First-principles data

| formula | space group | case | method | result | measured |
|---|---|---|---|---|---|
| ordered Sn₀.₁Ge₀.₃Si₀.₆ | Imm2, No. 44 | +2.25% shear strain between [001] and [010] | optPBE-vdW | calculated E_g^dir 0.212 eV | - |
| ordered Mg₀.₁₂₅Cd₀.₈₇₅Te | I4̄2m, No. 121 | - | TM | calculated E_g^dir 1.133 eV | - |
| CaNaAuGeS4 | C2 | - | HSE | calculated E_g^dir 2.927 eV; direction-averaged hole mass m_h (harmonic mean) 0.915 m₀ | - |
| YAu2Cu3O6 | C2/m | - | r2SCAN-L | calculated E_g^dir 0.748 eV | - |
| Zr₂SnSSe₅ | P3m1, No. 156 | - | r2SCAN50 | calculated E_g^dir 3.942 eV | - |
| ordered Cd₀.₂₅Zn₀.₇₅S₀.₅Se₀.₅ | Pmm2, No. 25 | - | r²SCAN | calculated E_g^dir 1.724 eV | - |
| LiTaSe₃ | R3c, No. 161 | - | M11 | calculated E_g^dir 5.129 eV | - |
| V₂MoO₈ | Cmm2, No. 35 | - | WC | calculated E_g^dir 1.238 eV | - |
| Bi₂CuAgO₄ | P6̄m2, No. 187 | on the lattice of Y2CuAgO4 | WC | calculated E_g^dir 1.370 eV | - |
| PbSnS2 | Amm2 | +1% biaxial strain in the (001) plane, other dimensions held | HSE | calculated E_g^dir 1.360 eV | - |
| Cs2BaCd2Se4 | C2/m | - | HSE | calculated E_g^dir 2.467 eV | - |
| C₁₀H₄Cl₂N₄Se₄ | P2₁/c, No. 14 | on the lattice of C10H4Cl2N4S4 | HSE06+D3 | calculated E_g^dir 2.158 eV; direction-averaged hole mass m_h (harmonic mean) 1.855 m₀ | - |
| Al3GaN4 | Pm-3m | - | HSE | calculated E_g^dir 3.517 eV; median of the optical transition energies 10.71 eV | Al0.75Ga0.25N (alloy, wurtzite, P63mc): band gap 5.25 eV (film, 300 K, deep-UV photoluminescence) |
| ordered NbReS₃.₅Te₀.₅ | Pm, No. 6 | - | HLE17 | calculated E_g^dir 0.967 eV | - |
| Sr₂AgCuS₂F₂ | P4̄m2, No. 115 | - | evGW0@r2SCAN | calculated E_g^dir 2.446 eV; median of the optical transition energies 7.453 eV | - |
| Al₆N₅As | R3, No. 146 | -0.5% biaxial strain in the (0001) plane | HSE | calculated E_g^dir 3.302 eV; direction-averaged hole mass m_h (harmonic mean) 0.868 m₀; E_strained − E_unstrained 0.767 meV/atom; average in-plane stress (tensile positive) -2.006 GPa | - |
| CdTa2O6 | P42/mnm | on the lattice of ZnTa2O6 | HSE | calculated E_g^dir 4.537 eV | - |
| C14H18Ag2Cl4N2 | C2/m | -3% biaxial strain in the (001) plane | HSE06+D3 | calculated E_g^dir 1.613 eV; E_strained − E_unstrained 2.007 meV/atom; average in-plane stress (tensile positive) -0.916 GPa | - |
| HfZr2TiO8 | C222 | -1.5% biaxial strain in the (010) plane | evGW@r2SCAN | calculated E_g^dir 6.139 eV | - |
| C₆H₆N₂O₄S | Cc, No. 9 | - | HSE06+D3 | calculated E_g^dir 3.925 eV | - |
| SrGaAlSe₄ | P4/nbm, No. 125 | - | HSE | calculated E_g^dir 3.080 eV | - |
| AgH₄WNSe₄ | I4̄, No. 82 | - | HSE06+D3 | calculated E_g^dir 2.299 eV; median of the optical transition energies 5.199 eV | - |
| BiSH | P3m1, No. 156 | - | HSE06+D3(BJ) | calculated E_g^dir 1.602 eV | - |
| ordered MoS₀.₅Se₀.₅Te | P3m1, No. 156 | - | HSE06+D3(BJ) | calculated E_g^dir 1.383 eV | - |
| K₂PbCd₂Te₄ | C2/m, No. 12 | -2% uniaxial strain along [100] | HSE | calculated E_g^dir 2.243 eV; E_strained − E_unstrained 1.877 meV/atom; uniaxial tensile stress (negative in compression) -0.778 GPa | - |
| NaBiTi2O6 | R3 | +2.4% biaxial strain in the (0001) plane, other dimensions held | DFT-LDA | calculated E_g^dir 2.652 eV | unstrained Bi0.5Na0.5TiO3 (rhombohedral perovskite, R3c): band gap 3.07 eV (powder, UV-vis absorption) |
| TeSO4 | C2/c | at 8 GPa | RS-DDH | calculated E_g^dir 4.506 eV | - |
| cinnabar-type CdTe | - | +1.5% shear strain between [11-20] and [1-100] | r²SCAN | calculated E_g^dir 0.708 eV | unstrained CdTe (zinc blende, F-43m): band gap 1.5 eV |
| C₆H₈Br₄Hg₂N₂ | P1̄, No. 2 | - | HSE06+D3(BJ) | calculated E_g^dir 3.940 eV; VRH shear modulus G 4.83 GPa; E_VRH 12.63 GPa; Hill-averaged Poisson ratio 0.307 | - |
| Sr₃WO₆ | C2/m, No. 12 | +2% biaxial strain in the (010) plane, other dimensions held | MVS | calculated E_g^dir 3.813 eV | - |
| BaSn3S4 | Cmmm | on the lattice of BaPb3S4 | HSE | calculated E_g^dir 0.598 eV | - |
| ordered Hg₀.₂Mg₀.₈Se₀.₄Te₀.₆ | R3m, No. 160 | -0.8% uniaxial strain along [11-20] | GW (G0W0 from r2SCAN) | calculated E_g^dir 1.794 eV | - |